Compound & Space group & Case & measured & Functional & Result \\
\hline
In$_{5}$Sn & C2/m & - & - & SevenNet-l3i5 (machine-learned potential) & lowest optical phonon frequency at Γ (imaginary shown as negative) -26.43 cm^-1 \\
CuZnIn & F-43m & on the lattice of PtZnIn & - & PET-OMAD-S (machine-learned potential) & lowest optical phonon frequency at Γ (imaginary shown as negative) 98.80 cm^-1 \\
Cs$_{4}$Pt$_{2}$S$_{2}$TeSe & Cm & at 4 GPa & - & DFT (r2SCAN) & lowest optical phonon frequency at Γ (imaginary shown as negative) 37.32 cm^-1; average high-frequency dielectric constant 5.973; direction-averaged n(0) 2.444 \\
Ga$_{2}$AlN$_{2}$P & P3m1 & - & - & DFT (PBEsol) & lowest optical phonon frequency at Γ (imaginary shown as negative) 86.72 cm^-1 \\
YAgOS & R-3m & using the YAgOSe cell parameters & - & DFT (PBEsol) & lowest optical phonon frequency at Γ (imaginary shown as negative) 63.92 cm^-1 \\
NaSbSe2 & R-3m & +1.5% biaxial strain in the (11-20) plane & - & Hartree-Fock & lowest optical phonon frequency at Γ (imaginary shown as negative) -155.9 cm^-1 \\
In3BP4 & R3m & - & - & GFN1-xTB (tight binding) & lowest optical phonon frequency at Γ (imaginary shown as negative) 31.67 cm^-1 \\
GaAl$_{3}$N$_{2}$Sb$_{2}$ & P3m1 & - & - & DFT (r2SCAN) & lowest optical phonon frequency at Γ (imaginary shown as negative) -36.32 cm^-1 \\
In$_{2}$B$_{4}$As$_{3}$Sb$_{3}$ & P3m1 & - & - & PET-OMAD-S (machine-learned potential) & lowest optical phonon frequency at Γ (imaginary shown as negative) 21.44 cm^-1 \\
Hf2Ti2O & P4/mmm & - & - & HSEsol & lowest optical phonon frequency at Γ (imaginary shown as negative) 137.8 cm^-1 \\
scheelite-type yttrium orthovanadate & I4$_{1}$/a & - & YVO4 (I41/amd): thermal conductivity 9.5 W/(m K) (single crystal, along c, undoped, approximate literature average), thermal conductivity 8.9 W/(m K) (in the basal plane, 295 K, quasi-one-dimensional flash method), thermal conductivity 12.1 W/(m K) (along c, 295 K, quasi-one-dimensional flash method) & DFT (PBEsol) & lowest optical phonon frequency at Γ (imaginary shown as negative) 148.3 cm^-1; average κ$_{L}$ at 300 K 6.523 W/m-K; phonon thermal conductivity perpendicular to the c-axis at 300 K 6.949 W/m-K; c-axis component of the lattice thermal conductivity tensor at 300 K 5.670 W/m-K; isotopically pure lattice thermal conductivity κ$_{pure}$ at 300 K, averaged over x, y and z 6.526 W/m-K \\
B$_{3}$PAsSb & Imm2 & at 3 GPa & - & DFT (r2SCAN) & lowest optical phonon frequency at Γ (imaginary shown as negative) 144.8 cm^-1; average κ$_{L}$ at 300 K 208.6 W/m-K; isotopically pure lattice thermal conductivity κ$_{pure}$ at 300 K, averaged over x, y and z 257.6 W/m-K \\
Sc$_{4}$InAl & P-6m2 & applied [0001]–[1-100] shear of +4.5% & - & DFT (PBEsol) & lowest optical phonon frequency at Γ (imaginary shown as negative) 76.67 cm^-1 \\
BaYPd$_{2}$P$_{2}$ & P-3m1 & - & - & DFT (PBEsol) & lowest optical phonon frequency at Γ (imaginary shown as negative) 74.08 cm^-1; ρ$_{ph}$(300 K) in the ab plane 14.50 uOhm cm; c-axis electron-phonon resistivity at 300 K 769.7 uOhm cm; electron-phonon mass enhancement parameter λ 0.262; average distance an electron travels between collisions at 300 K 12.44 nm \\
SiTe (silicon monotelluride) & Cmc2$_{1}$ & biaxially strained by -1% in the (010) plane & - & HSE06+D3(BJ) & lowest optical phonon frequency at Γ (imaginary shown as negative) 63.10 cm^-1 \\
InGa$_{3}$Al$_{4}$Sb$_{8}$ & R3m & - & - & DFT (r2SCAN) & lowest optical phonon frequency at Γ (imaginary shown as negative) 24.29 cm^-1 \\
ZrTaNb$_{2}$N$_{4}$ & Pmm2 & - & - & MACE-MPA-0 (machine-learned potential) & lowest optical phonon frequency at Γ (imaginary shown as negative) 134.3 cm^-1 \\
HfZr2S2Se2Te2 & Cm & - & - & rVV10 & lowest optical phonon frequency at Γ (imaginary shown as negative) 47.88 cm^-1 \\
ZrNiCuAl & F-43m & +1.5% biaxial strain parallel to (001), zero out-of-plane strain & - & MACE-MPA-0 (machine-learned potential) & lowest optical phonon frequency at Γ (imaginary shown as negative) 110.0 cm^-1 \\
Al4P3As & P-4m2 & - & - & MACE-MPA-0 (machine-learned potential) & lowest optical phonon frequency at Γ (imaginary shown as negative) 104.5 cm^-1 \\
α-gallium telluride & - & +1.5% uniaxial deformation along [010] & - & r²SCAN+D3(BJ) & lowest optical phonon frequency at Γ (imaginary shown as negative) 40.82 cm^-1 \\
In$_{3}$Ga$_{2}$Al$_{2}$P$_{7}$ & I-4m2 & - & - & PET-MAD-S 1.6+D3(BJ) (machine-learned potential) & lowest optical phonon frequency at Γ (imaginary shown as negative) 49.69 cm^-1; average κ$_{L}$ at 300 K 26.49 W/m-K; phonon thermal conductivity perpendicular to the c-axis at 300 K 32.16 W/m-K; isotopically pure lattice thermal conductivity κ$_{pure}$ at 300 K, averaged over x, y and z 26.82 W/m-K \\
SrRuTeO$_{6}$ & P312 & -2.4% uniaxial deformation along [0001] & - & DFT (PBEsol) & lowest optical phonon frequency at Γ (imaginary shown as negative) 133.6 cm^-1 \\
YInGe$_{2}$O$_{7}$ & C2 & biaxially strained by -2% in the (001) plane & - & DFT (PBEsol) & lowest optical phonon frequency at Γ (imaginary shown as negative) 41.59 cm^-1; average high-frequency dielectric constant 3.757; direction-averaged n(0) 1.938 \\